Calculated properties

[SevenNet-l3i5 (machine-learned potential)] Pt2Pd2GeSn (space group Pmmm, No. 47): volume per atom = 18.4 Å3/atom
[r2SCAN] GeSe, sheet, +3% biaxial strain in its plane: ionization potential = 4.81 eV
[PBE] ScTe (space group Fm-3m) (remark: doubtful: it includes the strain energy of another functional's geometry): energy relative to the NiAs-type phase = 71.56 meV per atom
[PBEsol] NbCrGe (space group P3m1): density ρ = 7.844 g cm⁻³, average nearest-neighbor distance = 2.525 Å, unit-cell edge length a = 3.031 Å, c lattice constant = 5.790 Å, mean Ge-site bond distance (CN = 6) = 2.649 Å
[PBE] TlBiOSe (space group C2/m, No. 12) (remark: doubtful): m_e* = 0.16 m_0
[MACE-MPA-0 (machine-learned potential)] YN (space group P63/mmc, No. 194): shear modulus (VRH average) = 49.49 GPa, VRH-averaged elastic modulus E = 128.2 GPa, ν_H = 0.295
[PBE+D3] AuInSeTe (space group P3m1, No. 156), at 2 GPa: volume per atom = 29.7 Å3/atom
[rev-vdW-DF2] Ba2Bi2Se5 (space group P-3m1, No. 164): single-crystal elastic constant C13 = 27.24 GPa, single-crystal elastic constant C33 = 50.50 GPa, single-crystal elastic constant C44 = 29.44 GPa, ν_H = 0.263
[B3PW91] GaB3As3Sb (space group Pmm2, No. 25): calculated energy band gap = 1.35 eV
[WC] B1 YS, at 3 GPa: DOS within ~0.2 eV of E_F = 0.425 states/eV per atom, Fermi velocity averaged over the Fermi surface = 9.249 10⁵ m/s
[r2SCAN+D3(BJ)] Ba2N (space group R-3m, No. 166): volume per atom = 34.6 Å3/atom [observed: volume 35.03 Å³/atom (293 K, diffraction)]
[PBE] FePtB (space group Cm, No. 8): mean Pt-site bond distance (CN = 15) = 2.710 Å
[MACE-MPA-0 (machine-learned potential)] cubic TiH2 (remark: doubtful: the cell is unstable against strain in DFT): shear modulus (VRH average) = 64.72 GPa, VRH-averaged elastic modulus E = 171.3 GPa, single-crystal elastic constant C11 = 220.7 GPa, single-crystal elastic constant C12 = 132.4 GPa, single-crystal elastic constant C44 = 83.62 GPa, ν_H = 0.324
[PET-OMAD-S (machine-learned potential)] Ag2Cd (space group I4/mmm, No. 139), +1.5% biaxial strain in the (001) plane: strain energy E_s = 0.962 meV per atom, mean in-plane stress σ_∥ (positive = tensile) = 0.639 GPa
[PBEsol] In2GaAlO6 (space group R3): m_e* = 0.23 m_0
[PBE] Sr2MnN2F2 (space group I4/mmm, No. 139), at 10 GPa: DOS within ~0.2 eV of E_F = 0.336 states/eV per atom, degree of spin polarisation around E_F = 15.45 %, maximum atom-resolved spin moment = 1.602 μ_B
[GLLB-SC] PbCdBr4, sheet, -0.5% biaxial strain in its plane: calculated min. direct gap = 5.063 eV
[r2SCAN] Sn2Sb2Se5 (space group Cm, No. 8), -2% uniaxial strain along [100]: maximum distance from Se to its first-shell neighbors = 3.254 Å, mean strain normal to the load axis = 0.426 %
[rSCAN] ordered Hf0.5Ti0.5O2 (space group Pmmm, No. 47), -0.75% uniaxial strain along [010]: calculated energy band gap = 2.27 eV [observed: Hf0.5Ti0.5O2 (orthorhombic, Pbcn): optical gap 3.42 eV (nanostructure, nanocrystalline sputtered film, allowed indirect transition, optical transmission)]
[PBE] LaNiP (space group P63/mmc, No. 194): heat of formation = -1.19 eV per atom
[SevenNet-l3i5 (machine-learned potential)] Ru2P (space group Pnma, No. 62): volume per atom = 13.5 Å3/atom [observed: volume 13.09 Å³/atom (diffraction)]
[LAK] MoTi2C2Si (space group P-6m2, No. 187) (remark: doubtful: the average over energy may be far from the value at the Fermi level itself, and can even change the other way): DOS within ~0.4 eV of E_F = 0.397 states/eV per atom
[PBE] ordered Sc0.5In0.5N (space group R-3m, No. 166), +1.5% uniaxial strain along [0001], other dimensions held: average nearest-neighbor distance = 2.296 Å, shortest Sc–neighbor distance in the first coordination shell = 2.275 Å, maximum distance from Sc to its first-shell neighbors = 2.275 Å
[PBE] CrFeO3 (space group R32, No. 155), +0.75% biaxial strain in the (11-20) plane: relative change in the (11-20) interplanar spacing = -0.684 %
[r2SCAN] ZnAl2O4 spinel (space group Fd-3m, No. 227): unit-cell edge length a = 8.081 Å, density ρ = 4.616 g cm⁻³, average nearest-neighbor distance = 1.917 Å, shortest Zn–neighbor distance in the first coordination shell = 1.950 Å, maximum distance from Zn to its first-shell neighbors = 1.950 Å [observed: a = 8.085 Å (gahnite, spinel, 299 K, X-ray diffraction), density 4.55 g/cm³ (gahnite, given as specific gravity)]
[PET-OMAD-S (machine-learned potential)] HfSi2C2Sn (space group Imm2, No. 44) (remark: without LO-TO splitting): maximum zone-center phonon frequency (no LO-TO splitting) = 851 1/cm
[PBEsol] Rb2MoO4 (space group C2/m), +0.75% uniaxial strain along [100]: unit-cell edge length a = 12.84 Å, unit-cell parameter b = 6.186 Å, c lattice constant = 7.805 Å, density ρ = 3.942 g cm⁻³, average nearest-neighbor distance = 2.071 Å, shortest Rb–neighbor distance in the first coordination shell = 2.805 Å [observed: unstrained Rb2MoO4 (C2/m): density 3.85 g/cm³]
[SevenNet-0 (machine-learned potential)] CSiO4 (space group F-43m, No. 216): heat of formation = -1.74 eV per atom
[PBE] AgSn3 (space group Pm-3m, No. 221), +4.5% shear strain between [001] and [110]: average nearest-neighbor distance = 3.250 Å, shortest Sn–neighbor distance in the first coordination shell = 3.250 Å, maximum distance from Sn to its first-shell neighbors = 3.355 Å
[MACE-MPA-0 (machine-learned potential)] B4NPAs2 (space group R3m, No. 160): heat of formation = 0.01 eV per atom
[PBEsol] CsYSn2O6 (space group I-42m, No. 121): unit-cell edge length a = 5.683 Å, c lattice constant = 8.354 Å, density ρ = 6.833 g cm⁻³, average nearest-neighbor distance = 2.191 Å
[r2SCAN] Cu3Si4O12 (space group Im-3, No. 204): volume per atom = 8.4 Å3/atom